1. BiSbTe3, sheet, +1.5% biaxial strain in its plane: r2SCAN+D4 elastic strain energy 3.382 meV atom⁻¹, average in-plane stress (tensile positive) 1.122 N/m
2. orthorhombic titanium orthosilicate (TiSiO₄) [Cmmm, #65], (001)-plane biaxial strain: +1%: PBE wavenumber of the lowest-lying optical phonon at the Brillouin zone centre (negative if imaginary) -83.55 cm⁻¹
3. monoclinic CoAgP₄ [P2₁/c, #14]: SevenNet-l3i5 (machine-learned potential) wavenumber of the lowest-lying optical phonon at the Brillouin zone centre (negative if imaginary) 41.85 cm⁻¹
4. rhombohedral Al₃Ni₂ [R3̄m, #166], -1% axial strain in the [0001] direction: PBE mean density of states in a window of roughly ±0.2 eV centred on EF 0.619 states/eV per atom, elastic strain energy 0.652 meV atom⁻¹, axial stress under uniaxial loading (tensile positive) -1.803 GPa
5. TiSnS4 [Imma]: SevenNet-l3i5 (machine-learned potential) wavenumber of the lowest-lying optical phonon at the Brillouin zone centre (negative if imaginary) -48.99 cm⁻¹
6. wurtzite zinc telluride [P6₃mc, #186]: RPBE volume 31 Å³ per atom; vs experimental value: volume 27.59 Å³/atom (diffraction)
7. tetragonal Sr₃Hf₂SnO₉ [P4/mmm, #123]: PBE average electron effective mass 0.42 m₀
8. tetragonal Hg₅Se₄Te [I4̄m2, #119]: PBEsol a 4.414 Å, unit-cell edge length c 30.90 Å, crystal density 7.981 g/cc, average distance from each atom to its closest neighbor 2.682 Å
9. hexagonal lithium phosphide: GW (G0W0 from PBEsol) theoretical Eg (direct) 2.948 eV
10. CaF2-type nickel disilicide: PBE (remark: without LO-TO splitting) ω_max(Γ) 314 cm⁻¹
11. Sn2N2S [P63/mmc]: PBEsol (remark: doubtful) average distance from each atom to its closest neighbor 2.267 Å, Sn-site bond length averaged over the 4 nearest neighbours 2.182 Å
12. trigonal Si₃C₂Sn [P3m1, #156], pressure: 4 GPa: rev-vdW-DF2 relative volume variation -5.615 %